{"compound": "Mn2Fe5Pd3", "space_group": "P2/m, monoclinic", "method": "MACE-MPA-0 (machine-learned potential)", "lowest optical phonon at the zone centre (negative if imaginary) [cm⁻¹]": 56.73}
{"compound": "La3CuZn2CdSi2", "space_group": "Amm2, orthorhombic", "method": "r²SCAN", "volume [Å³ per atom]": 22}
{"compound": "PbCd2SeTe2", "space_group": "P3m1, trigonal", "system": "at a pressure of 1 GPa", "method": "GGA-PBEsol", "hole mass (harmonic mean over directions) [m_e]": 0.301}
{"compound": "Ag3AsO4 (silver arsenate)", "space_group": "P-43n, cubic", "system": "at a pressure of 2 GPa", "method": "SG4", "volume [Å³ per atom]": 14, "experiment": "Ag3AsO4 (P-43n) at ambient pressure: volume 14.31 Å³/atom (diffraction)"}
{"compound": "NiCu5Al4", "space_group": "P3m1", "method": "SevenNet-l3i5 (machine-learned potential)", "formation energy [eV per atom]": 0.0}
{"compound": "CdBr2 (cadmium bromide)", "system": "nanosheet", "method": "GLLB-SC", "remark": "doubtful", "hole mass (harmonic mean over directions) [m_e]": 1.053}
{"compound": "CrIr7", "space_group": "Fm-3m, cubic", "system": "+1.5% isotropic strain within the (111) plane", "method": "r²SCAN", "density of states within about 0.2 eV of the Fermi level [states/eV per atom]": 0.799, "spin polarisation near the Fermi level [%]": 19.23, "largest spin moment on one atom [μB]": 2.789, "orbital moment of the most magnetic element [μB]": 0.056, "energy relative to the unstrained cell [meV/atom]": 14.76, "mean in-plane stress, positive in tension [GPa]": 10.70}
{"compound": "In4AsPSb2", "space_group": "I-4, tetragonal", "system": "+1.5% shear, axes [001] and [110]", "method": "MACE-MPA-0 (machine-learned potential)", "energy relative to the unstrained cell [meV/atom]": 0.596, "shear stress [GPa]": 0.401}